First-principles data

| crystal | space group | system | method | result | observed |
|---|---|---|---|---|---|
| sellaite (magnesium difluoride) | - | -1% [001] uniaxial strain | DFT-PBEsol | cell parameter a 4.654 Å; unit-cell parameter c 3.033 Å; crystal density 3.149 g/cm³; average distance from each atom to its closest neighbor 1.994 Å; shortest center-to-vertex distance in the F coordination polyhedron 1.994 Å; distance from F to its farthest first-shell neighbor 1.996 Å | unstrained MgF2 (P42/mnm): density 3.148 g/cm³ (theoretical density); unstrained MgF2 (rutile, P42/mnm): a = 4.64, c = 3.06 Å |
| Cu2La | P6/mmm, No. 191 | +2.4% [0001] uniaxial strain | DFT-PBEsol | cell parameter a 4.246 Å; unit-cell parameter c 3.840 Å; crystal density 7.368 g/cm³; average distance from each atom to its closest neighbor 2.672 Å; shortest center-to-vertex distance in the Cu coordination polyhedron 2.451 Å; distance from Cu to its farthest first-shell neighbor 2.451 Å | unstrained Cu2La (P6/mmm): a = 4.345, c = 3.819 Å (diffraction) |
| Au2Bi | Fd-3m | at 2 GPa | DFT-PBEsol | cell parameter a 7.902 Å; crystal density 16.23 g/cm³; average distance from each atom to its closest neighbor 2.954 Å; shortest center-to-vertex distance in the Au coordination polyhedron 2.794 Å; distance from Au to its farthest first-shell neighbor 2.794 Å; change in cell volume -1.521 % | Au2Bi (maldonite, Fd-3m) at ambient pressure: a = 7.98 Å, density 15.6 g/cm³ |
| AlGaP2 | P3m1, No. 156 | +2% [0001] uniaxial strain | DFT-PBEsol | cell parameter a 3.833 Å; unit-cell parameter c 6.460 Å; crystal density 3.205 g/cm³; average distance from each atom to its closest neighbor 2.364 Å; shortest center-to-vertex distance in the Ga coordination polyhedron 2.365 Å; distance from Ga to its farthest first-shell neighbor 2.391 Å | - |
| Mg3NF3 | Pm-3m, No. 221 | biaxially strained by +1.2% in the (111) plane | DFT-PBEsol | cell parameter a 4.236 Å; crystal density 3.144 g/cm³; average distance from each atom to its closest neighbor 2.118 Å; shortest center-to-vertex distance in the Mg coordination polyhedron 2.118 Å; distance from Mg to its farthest first-shell neighbor 2.118 Å; strain perpendicular to the (111) plane -0.570 % | unstrained Mg3NF3 (cubic, Pm-3m): a = 4.216 Å (powder X-ray diffraction), density 3.18 g/cm³ (X-ray density, powder X-ray diffraction) |
| Bi2Mg2Ca | P-3m1, No. 164 | external pressure of 1 GPa | DFT-PBEsol | cell parameter a 4.698 Å; unit-cell parameter c 7.521 Å; crystal density 5.852 g/cm³; average distance from each atom to its closest neighbor 2.965 Å; shortest center-to-vertex distance in the Ca coordination polyhedron 3.242 Å; distance from Ca to its farthest first-shell neighbor 3.242 Å | Bi2Mg2Ca (Al2CaSi2 type, P-3m1) at ambient pressure: density 5.8 g/cm³ (direct density measurement); Bi2Mg2Ca (trigonal CaAl2Si2-type, P-3m1) at ambient pressure: a = 4.724 Å (300 K, powder XRD) |
| Al2PSb | P-4m2, No. 115 | +0.75% [001] uniaxial strain | DFT-PBEsol | cell parameter a 4.091 Å; unit-cell parameter c 5.858 Å; crystal density 3.501 g/cm³; average distance from each atom to its closest neighbor 2.472 Å; shortest center-to-vertex distance in the P coordination polyhedron 2.424 Å; distance from P to its farthest first-shell neighbor 2.424 Å | - |
| NaNCO | R3m, No. 160 | biaxially strained by +1.5% in the (0001) plane | DFT-r2SCAN | cell parameter a 3.614 Å; unit-cell parameter c 14.97 Å; crystal density 1.912 g/cm³; average distance from each atom to its closest neighbor 1.507 Å; shortest center-to-vertex distance in the N coordination polyhedron 1.187 Å; distance from N to its farthest first-shell neighbor 1.187 Å | unstrained NaNCO (F5_1 type, R3m): density 1.937 g/cm³; unstrained NaNCO (R3m): a = 3.576, c = 15.1 Å |
| zinc-blende gallium(III) antimonide | - | +2.25% [111] uniaxial strain | DFT-PBEsol | cell parameter a 6.137 Å; crystal density 5.505 g/cm³; average distance from each atom to its closest neighbor 2.651 Å; shortest center-to-vertex distance in the Sb coordination polyhedron 2.651 Å; distance from Sb to its farthest first-shell neighbor 2.678 Å; average transverse strain -0.438 % | unstrained GaSb (F-43m): density 5.6137 g/cm³ (single crystal, 298 K); unstrained GaSb (cubic, F-43m): a = 6.096 Å (300 K) |
| AlB2-type titanium diboride | P6/mmm, No. 191 | - | DFT-PBEsol | cell parameter a 3.019 Å; unit-cell parameter c 3.186 Å; crystal density 4.589 g/cm³; average distance from each atom to its closest neighbor 1.949 Å | a = 3.028 Å (hexagonal), density 4.52 g/cm³ (AlB2 type, X-ray density) |
| fluorite-type nickel disilicide | - | - | DFT-PBEsol | cell parameter a 5.389 Å; crystal density 4.875 g/cm³; average distance from each atom to its closest neighbor 2.333 Å; shortest center-to-vertex distance in the Ni coordination polyhedron 2.333 Å; distance from Ni to its farthest first-shell neighbor 2.333 Å | a = 5.406 Å (cubic Fm-3m, diffraction), density 4.859 g/cm³ (C1, X-ray) |
| 3R-calcium disilicide | - | - | DFT-PBEsol | cell parameter a 3.810 Å; unit-cell parameter c 15.67 Å; crystal density 2.435 g/cm³; average distance from each atom to its closest neighbor 2.622 Å | a = 3.825, c = 15.882 Å (3-layer polytype, powder X-ray diffraction); CaSi2 (C12, R-3m): density 2.5 g/cm³ |
| low cristobalite (silicon(IV) oxide) | - | - | DFT-PBEsol | cell parameter a 5.047 Å; unit-cell parameter c 7.038 Å; crystal density 2.226 g/cm³; average distance from each atom to its closest neighbor 1.620 Å; shortest center-to-vertex distance in the O coordination polyhedron 1.620 Å; distance from O to its farthest first-shell neighbor 1.620 Å | a = 4.973, c = 6.924 Å (α-cristobalite), density 2.26 g/cm³ (cristobalite, X-ray density, phase in fly ash sintered at 1200 C, X-ray diffraction) |
| B2AsSb | R3m, No. 160 | - | DFT-PBEsol | cell parameter a 3.543 Å; unit-cell parameter c 17.39 Å; crystal density 5.753 g/cm³; average distance from each atom to its closest neighbor 2.116 Å; shortest center-to-vertex distance in the Sb coordination polyhedron 2.201 Å; distance from Sb to its farthest first-shell neighbor 2.270 Å | - |
| InCu2Zr | Fm-3m, No. 225 | - | DFT-PBEsol | cell parameter a 6.346 Å; crystal density 8.658 g/cm³; average distance from each atom to its closest neighbor 2.748 Å | a = 6.338 Å |
| B2 ZnAu | - | - | DFT-PBEsol | cell parameter a 3.129 Å; crystal density 14.23 g/cm³; average distance from each atom to its closest neighbor 2.709 Å; shortest center-to-vertex distance in the Au coordination polyhedron 2.709 Å; distance from Au to its farthest first-shell neighbor 2.709 Å | a = 3.152 Å (CsCl type (B2)) |